r²SCAN gives TaVGaC (P63mc) a calculated E_g of 0.00 eV.
HSE06 gives Sr3Ag2O4Br2 (I4/mmm) a calculated E_g of 0.00 eV.
HSE06 predicts that SrAg2SiS4 (I222) has a calculated E_g of 1.71 eV. As measured, SrAg2SiS4 (tetragonal, I-42m) has a band gap of 2.08 eV.
HSE06 predicts that Cl2HgV (#164) has a calculated E_g of 2.04 eV.
r²SCAN predicts that RuSeS (Fdd2) has a calculated E_g of 0.81 eV.
r²SCAN+rVV10 predicts that C20H26N10O14 (#2) has a calculated E_g of 2.18 eV.
HSE06 predicts that Ag2F6Ir (#136) has a calculated E_g of 1.75 eV.
HSE06 predicts that As4SiSnZn2 (#82) has a calculated E_g of 1.37 eV.
HSE06 predicts that ClF2GeTl (#11) has a calculated E_g of 4.32 eV.
HSE06 predicts that Cd2O4Rb2Sr (#12) has a calculated E_g of 2.67 eV.
HSE06 predicts that AmF8Fr2 (#139) has a calculated E_g of 2.42 eV.
HSE06 predicts that K3NdTb2Te6 (#12) (remark: 4f levels left out) has a calculated E_g of 1.88 eV.
HSE06 gives K2ZnF4 (I4/mmm) a calculated E_g of 6.80 eV.
HSE06 gives Ag2BaSe4Si (#121) a calculated E_g of 1.20 eV. When it is measured, the band gap is 1.83 eV (tetragonal).
r²SCAN predicts that Sb2Ta3Ti3 (#155) has a calculated E_g of 0.00 eV.
r²SCAN gives delafossite AgO2Sc a calculated E_g of 2.52 eV. As measured, AgO2Sc (R-3m) has an optical gap of 3.8 eV (powder, diffuse reflectance).
r²SCAN predicts that CS3Sc4 (#139) has a calculated E_g of 0.00 eV.
HSE06 gives Be2F8PuRb (#155) a calculated E_g of 3.75 eV.
HSE06 predicts that CaLi4N2 (#141) has a calculated E_g of 2.25 eV.
HSE06 gives LaIr2O6 (P-31m) a calculated E_g of 0.74 eV.
r²SCAN+rVV10 gives C14H14I2N2O2Pt (#14) a calculated E_g of 1.79 eV.
HSE06 gives Ag3Br8Mn (#12) a calculated E_g of 0.28 eV.
HSE06 predicts that Bi14CrO24 (#1) has a calculated E_g of 3.22 eV.
HSE06 predicts that Mg3MnO4 (Pmmm) has a calculated E_g of 3.89 eV.
HSE06 gives Cl5Cs2OPa (#107) a calculated E_g of 5.26 eV.
HSE06 predicts that InK4S8Y3 (#166) has a calculated E_g of 2.30 eV.
HSE06 predicts that Ca3Ti5O12 (C2/c) has a calculated E_g of 2.36 eV.
HSE06 gives KMo3S3 (#176) a calculated E_g of 0.00 eV.
r²SCAN predicts that Au2ZrSn (P4/mmm) has a calculated E_g of 0.00 eV.
HSE06 predicts that CaO6Se2Tl2 (#12) has a calculated E_g of 3.31 eV.
HSE06 predicts that Ca4SSeTe2 (#10) has a calculated E_g of 2.21 eV.
HSE06 gives C15H21N2P (#2) a calculated E_g of 4.36 eV.